Crystal  Symmetry  Method  Result  measured
cesium antimonide (Cs2Sb)  Pnma  revPBE+D3  a-axis lattice constant 16.090 Å; b-axis lattice constant 6.380 Å; unit-cell edge length c 11.275 Å  a = 15.985, b = 6.319, c = 10.995 Å (diffraction, on the paper's own axes)
α-iron tetraphosphide  -  B3LYP  a-axis lattice constant 4.698 Å; b-axis lattice constant 13.841 Å; unit-cell edge length c 7.113 Å; crystallographic angle β 101.56 degrees  -
TlBiS2 (thallium bismuth sulfide)  R-3m  HSEsol  a-axis lattice constant 4.073 Å; unit-cell edge length c 21.909 Å  a = 4.104, c = 21.93 Å (X-ray diffraction)
α-yttrium  -  r2SCAN meta-GGA  a-axis lattice constant 3.641 Å; unit-cell edge length c 5.879 Å  a = 3.648, c = 5.732 Å (literature value to which the La-Y film series was scaled)
orthorhombic tungsten ditelluride  -  MS2  a-axis lattice constant 3.429 Å; b-axis lattice constant 6.251 Å; unit-cell edge length c 15.118 Å  a = 3.496, b = 6.282, c = 14.073 Å (orthorhombic Td, earlier experimental lattice parameter, on the paper's own axes)
seligmannite (PbCuAsS3)  -  vdW-DF3-opt2  a-axis lattice constant 7.657 Å; b-axis lattice constant 8.055 Å; unit-cell edge length c 8.721 Å  a = 7.634, b = 8.076, c = 8.737 Å (diffraction, on the paper's own axes)
AlB2-type niobium diboride  P6/mmm  revPBE+D3  a-axis lattice constant 3.068 Å; unit-cell edge length c 3.271 Å  a = 3.089, c = 3.3 Å (ε, AlB2 type)
filled skutterudite EuRu4Sb12  -  r2SCAN0  a-axis lattice constant 9.257 Å  a = 9.282 Å (X-ray diffraction)